Computed values

ErSeI (Pmmn) was studied in r²SCAN+rVV10, where its V/N equals 34.1 Å³/atom. Within r2SCAN meta-GGA, BaReH9 (P63/mmc) is found to have a V/N of 10.3 Å³/atom. CuY$_3$SiSe$_7$ (#173) was studied in r2SCAN meta-GGA, where its V/N equals 23.1 Å³/atom. Within r²SCAN+U, MoNbFeO$_6$ (#102) is found to have a V/N of 11.4 Å³/atom. Within r2SCAN meta-GGA, beta-LiUO$_6$As (#2) is found to have a V/N of 14.5 Å³/atom. Within r²SCAN+U, Ge2V2O7 (C2/c) is found to have a V/N of 12.7 Å³/atom. Co$_2$P$_2$O$_7$ (#14) was studied in r²SCAN+U, where its V/N equals 10.8 Å³/atom. Measurements on Co2P2O7 (P21/c) find a volume of 10.99 Å³/atom (173 K, diffraction). Within r²SCAN+rVV10, SiAsS (#2) is found to have a V/N of 23.2 Å³/atom. Within r2SCAN meta-GGA, cubic Zn$_3$N$_2$ is found to have a V/N of 11.5 Å³/atom. Within r²SCAN+rVV10, Sb$_2$S$_3$ (#12) is found to have a V/N of 28.9 Å³/atom. When Sb2S3 (Pnma) is measured, the volume is 24.38 Å³/atom (293 K, diffraction). Within r2SCAN meta-GGA, MnBaPF (#129) is found to have a V/N of 20.7 Å³/atom. Measurements on it find a volume of 20.75 Å³/atom (293 K, diffraction). MgFeC$_2$O$_6$ (#2) was studied in r²SCAN+U, where its V/N equals 9.5 Å³/atom. Fe$_2$ZrSi$_2$ (#139) was studied in r2SCAN meta-GGA, where its V/N equals 14.3 Å³/atom. Within r2SCAN meta-GGA, NaZn(SO4)F (C2/c) is found to have a V/N of 11.6 Å³/atom. ordered HgTe$_{0.75}$Se$_{0.25}$ (#31) was studied in r²SCAN+rVV10, where its V/N equals 33.3 Å³/atom. Within r²SCAN+U, NiAg$_6$F$_{12}$ (#148) is found to have a V/N of 14.1 Å³/atom.